DFT results

triclinic In<sub>2</sub>Ga<sub>2</sub>P<sub>3</sub>Sb (P1), at the lattice parameters of In<sub>2</sub>Ga<sub>2</sub>As<sub>3</sub>Sb | LDA | theoretical energy gap: 0.00 eV
InGaO3 (R3c), +3% biaxial strain in the (11-20) plane | HSE06@PBE | theoretical energy gap: 2.64 eV [experiment: unstrained InGaO3 (β-Ga2O3 type, C2/m): band gap 3.3 eV (approximate)]
tetragonal Cd<sub>3</sub>SeTe<sub>2</sub> (I-4m2) | PBEsol+D3 | theoretical energy gap: 0.58 eV
Se (Pmma), +2.4% biaxial strain in the (100) plane | vdW-DF2 | theoretical energy gap: 0.00 eV [experiment: unstrained Se (trigonal): band gap 1.8 eV (300 K, direct)]
trigonal Mo<sub>4</sub>S<sub>3</sub>Se<sub>5</sub> (P3m1), (0001) plane strained biaxially by +1.6%, remaining dimensions unchanged | PBE0@PBE | theoretical energy gap: 1.57 eV
trigonal W<sub>2</sub>AlN<sub>3</sub> (tungsten aluminum nitride) (P3m1) | PBE | theoretical energy gap: 0.00 eV
tetragonal Pb₂Sn₂TeSSe₂ (P4/mmm) | PBEsol | theoretical energy gap: 0.00 eV
orthorhombic Cs<sub>2</sub>BaSnBr<sub>5</sub>Cl (Amm2) | HSE06@PBE | theoretical energy gap: 2.54 eV
monoclinic MgSnCd<sub>2</sub>Se<sub>4</sub> (magnesium tin cadmium selenide) (C2/m), under 12 GPa | PBE | theoretical energy gap: 0.00 eV
Hf2TiS3Se3, sheet, +2% biaxial strain in its plane | HSE06 | theoretical energy gap: 1.39 eV
ZrPtS4 (C2/m), +0.75% biaxial strain in the (100) plane | HSE06@PBE | theoretical energy gap: 1.10 eV
β-LiAl (Fd-3m), +2% uniaxial strain along [001] | WC | theoretical energy gap: 0.00 eV [experiment: unstrained LiAl (NaTl type, Fd-3m): band gap 0 eV (metallic, no gap)]
L21 AuCuZn<sub>2</sub>, -1% [111] uniaxial strain | r2SCAN+D3(BJ) | theoretical energy gap: 0.00 eV
tetragonal Ga<sub>2</sub>AlPAs<sub>2</sub> (I-4m2) | PBE | theoretical energy gap: 1.34 eV
orthorhombic VWO<sub>5</sub> (vanadium tungsten oxide) (Pmm2), +1.5% (001) biaxial strain | PBE | theoretical energy gap: 0.00 eV
orthorhombic Nb<sub>3</sub>CN<sub>2</sub> (Pmmn), -3% (001) biaxial strain | SCAN | theoretical energy gap: 0.00 eV
Ta2NbMoP4 (P3m1), +3% biaxial strain in the (0001) plane | LDA (VWN) | theoretical energy gap: 0.00 eV
GaAlN2 (P3m1), -2.4% biaxial strain in the (10-10) plane, other dimensions held | HSE06@PBE | theoretical energy gap: 4.23 eV
double perovskite Ba<sub>2</sub>YNbO<sub>6</sub> | HSE06@PBE | theoretical energy gap: 4.76 eV [experiment: band gap 3.8 eV (powder, diffuse reflectance)]
MgZn2O3 (P3m1), P3m1 order with 17% unlike pairs | PBEsol | theoretical energy gap: 1.14 eV [experiment: MgZn2O3 (alloy, P63mc): band gap 3.99 eV (film, optical transmission)]
rhombohedral InAlN<sub>2</sub> (indium aluminum nitride) (R3m) | GW (G₀W₀@PBEsol) | theoretical energy gap: 1.58 eV [experiment: Al0.5In0.5N (alloy, wurtzite, P63mc): optical gap 2.56 eV (film, sputtered on sapphire, degenerate n-type 10^20-10^21 cm-3, Burstein-Moss shifted)]
BaPbLaPO6 (F-43m), +2% biaxial strain in the (001) plane | PBEsol | theoretical energy gap: 2.67 eV
orthorhombic SrZrO<sub>3</sub> (Pnma), +0.75% [010] uniaxial strain | HSEsol | theoretical energy gap: 5.29 eV
tetragonal CdHg<sub>4</sub>Te<sub>5</sub> (cadmium mercury telluride) (I-4m2), +1.5% (100) biaxial strain | PBE | theoretical energy gap: 0.00 eV [experiment: unstrained Hg0.8Cd0.2Te (alloy, F-43m): band gap 0.16 eV (298 K, optical absorption)]